First-principles data

HSE06 hybrid DFT run on ordered Zn0.8Cd0.2S (I-4m2) finished: calculated band gap = 3.07 eV; vs experimental value: Zn0.8Cd0.2S (alloy, F-43m): band gap 3.25 eV (film, 190 nm, optical absorption)
r2SCAN+rVV10 run on Y3BiO4Se2 (Amm2), +1% (010) biaxial strain (remark: doubtful: the k-points may have missed a band edge, or a crossing of bands) finished: harmonic average of the effective mass of holes over crystal directions = 0.725 m_0
MACE-MPA-0 (machine-learned potential) run on Ce4Se3O4 (Amm2) finished: volume = 19.4 Å³/atom; vs experimental value: volume 20.32 Å³/atom (293 K, diffraction)
PET-MAD-S 1.6 (machine-learned potential) run on SrMgF4 (Pmn2_1) finished: ΔEf = -3.91 eV/atom
PBE+D3(BJ) run on Bi4S3Te3 (R3m), +4.5% biaxial strain in the (001) plane finished: calculated band gap = 0.19 eV; vs experimental value: unstrained Bi2Te1.5S1.5 (alloy, R-3m): band gap 0.2 eV (ARPES at 10-80 K)
DFT (PBEsol) run on ordered Sn0.125Si0.375Ge0.5 (P-43m), -1.5% (111) biaxial strain (remark: doubtful: the gap is so narrow that the bands may be crossed or inverted) finished: calculated band gap = 0.13 eV
HSE06 hybrid DFT run on Al3PAs2 (P3m1) finished: calculated smallest direct gap = 3.049 eV
DFT (PBE) run on Ba2SrHf3O9 (P-3m1) finished: electron effective mass = 0.48 m_0
DFT (PBE) run on W3SO12 (Pmmm) finished: volumetric mass density = 6.338 g/cc, mean distance to the closest neighbouring atom = 1.800 Å, lattice parameter a = 3.777 Å, lattice constant b = 5.179 Å, cell parameter along the c axis = 10.39 Å, average nearest-neighbor distance at the 6-coordinate S site = 1.705 Å
revPBE run on ordered Si0.625Ge0.375 (P-43m) finished: electron effective mass = 0.33 m_0
DFT (PBE) run on Sr2RuZrO6 (P4/mmm) (remark: doubtful) finished: density of states within about 0.2 eV of the Fermi energy = 0.269 states/eV per atom, spin polarization around the Fermi energy = -59.11 %, highest spin magnetic moment among all atomic sites = 1.437 μB
DFT (PBEsol) run on ordered ZnSe0.75Te0.25 (Cm) finished: ΔEf = -0.58 eV/atom
SevenNet-l3i5 (machine-learned potential) run on ordered RuGe0.25Si0.75 (R3) finished: lowest Γ-point phonon frequency excluding acoustic modes (imaginary reported as negative) = 109.9 1/cm
DFT-LDA run on ZrCl4 (P2/c), (010) plane strained biaxially by +1.5%, remaining dimensions unchanged finished: ΔE vs. the undeformed cell = 1.499 meV atom⁻¹, mean biaxial stress (tension positive) = 0.602 GPa
r2SCAN meta-GGA run on ReCl6 (R-3) finished: calculated band gap = 0.00 eV
DFT (PBE) run on ordered Zn0.5Hg0.5Te (R3m), +1% (0001) biaxial strain (remark: without LO-TO splitting) finished: highest phonon wavenumber at q = 0 (without LO–TO splitting) = 163 1/cm
DFT (PBE) run on TaS2, sheet, on the lattice of TaSe2 finished: lowest Γ-point phonon frequency excluding acoustic modes (imaginary reported as negative) = 179.4 1/cm
HSE06 hybrid DFT run on CuAu-type In0.5Ga0.5As finished: calculated band gap = 0.40 eV; vs experimental value: In0.5Ga0.5As (alloy): band gap 0.8 eV (polycrystal, 100 K, direct, n = 5e16 to 2.5e18 cm-3, photoconductivity)
r2SCAN meta-GGA run on MnCoNi2 (Pmmm) (remark: not the ground state) finished: density of states within about 0.2 eV of the Fermi energy = 0.512 states/eV per atom, mean Fermi velocity ⟨vF⟩ = 4.497 10⁵ m/s, spin polarization around the Fermi energy = -47.75 %, highest spin magnetic moment among all atomic sites = 3.585 μB
DFT-LDA run on Sb2SeTe2 (R3m) finished: calculated smallest direct gap = 0.196 eV; vs experimental value: Sb2SeTe2 (alloy, R-3m): band gap 0.38 eV (4.2 K, infrared transmission)
DFT (PBE) run on ordered In0.5Al0.5N (P3m1), uniaxially strained by +2% along [0001] (remark: without LO-TO splitting) finished: highest phonon wavenumber at q = 0 (without LO–TO splitting) = 669 1/cm
DFT (PBE) run on tetragonal Nb5Ge3 finished: density of states within about 0.4 eV of the Fermi energy = 0.552 states/eV per atom
MACE-MPA-0+D3(BJ) (machine-learned potential) run on K2NaNb3O9 (P3m1) finished: volume = 13.2 Å³/atom
vdW-DF-C09 run on SnPbO2 (Cmc2_1) finished: harmonic average of the effective mass of holes over crystal directions = 1.541 m_0